Compound & Symmetry & Case & Functional & Remark & Volume [Å³ per atom] & measured \\
\hline
ScCd3C & Pm-3m, No. 221 & - & SCAN & - & 19.6 & - \\
Co2NiAg & P3m1 & -1% uniaxial strain along [0001] & EAM (force field) & - & 12.7 & - \\
arsenolite (arsenious oxide) & - & - & rev-vdW-DF2 & doubtful: two programs disagree under rev-vdW-DF2 & 16.3 & volume 16.97 Å³/atom (295 K, diffraction) \\
Al2NP & P-6m2 & - & PET-MAD-S 1.6+D3(BJ) (machine-learned potential) & - & 16.5 & - \\
Ga3AlN4 & P-43m, No. 215 & +3% isotropic strain within the (110) plane & LDA & - & 11.4 & - \\
Ti3Ge2Si & P63/mmc, No. 194 & - & PBE & - & 17.3 & - \\
BiAlH6 & Fm-3m, No. 225 & - & PBEsol & - & 14.2 & - \\
PtNiGeSi & Pmn21, No. 31 & +0.8% isotropic strain within the (100) plane & PET-MAD-S 1.6 (machine-learned potential) & - & 14.4 & - \\
Ca2SnGeF8 & P4mm, No. 99 & at 4 gigapascals & LDA & - & 12.2 & - \\
ZrGeSi2O8 & C2/m, No. 12 & +2.4% isotropic strain within the (001) plane & r²SCAN & - & 9.6 & - \\
AgSbBr4 & P2/m & at 1 GPa & PET-OMAD-S (machine-learned potential) & - & 29.1 & - \\
dipotassium manganese tetrafluoride & I4/mmm, No. 139 & - & r²SCAN & - & 16.3 & - \\
cobaltous sulfide & P63/mmc, No. 194 & at 7.5 gigapascals & PBEsol & - & 11.5 & CoS (P63/mmc) at ambient pressure: volume 12.66 Å³/atom (diffraction) \\
CuBiS2 & I-42d, No. 122 & - & AM05 & - & 23.8 & CuBiS2 (Pnma): volume 21.85 Å³/atom (diffraction) \\
La2ScAlO6 & P4/mmm & at 1.5 GPa & PBE & - & 12.2 & - \\
PtPdSe4 & P21/c, No. 14 & uniaxial strain ε = -2% along [001] & rev-vdW-DF2 & - & 22.2 & - \\
cubic strontium titanium trioxide & - & uniaxial strain ε = +2.4% along [110] & PBEsol & - & 12.0 & unstrained SrTiO3 (Pm-3m): volume 11.85 Å³/atom (diffraction) \\
LuSH & P4/nmm, No. 129 & - & PBE & - & 14.5 & - \\
HfZr2TiO8 & I-42m, No. 121 & -2% isotropic strain within the (110) plane & r²SCAN & - & 10.8 & - \\
CaCl2 & P42/mnm & at 1.5 GPa & MACE-MPA-0 (machine-learned potential) & - & 28.0 & CaCl2 (Pnnm) at ambient pressure: volume 28.09 Å³/atom (diffraction) \\
HfTiCSi & R3m, No. 160 & +4.5% isotropic strain within the (0001) plane & PBE & - & 15.2 & - \\
zinc(II) chloride & Pnnm, No. 58 & - & LDA & - & 19.1 & ZnCl2 (P21/c): volume 25.33 Å³/atom (diffraction) \\
coesite (silicon(IV) oxide) & - & +0.75% isotropic strain within the (001) plane & non-SCC DFTB (tight binding) & - & 11.1 & unstrained SiO2 (C2/c): volume 11.45 Å³/atom (diffraction) \\
SnSiGe2 & R3m & +1.2% uniaxial strain along [0001] & PBEsol & - & 25.0 & - \\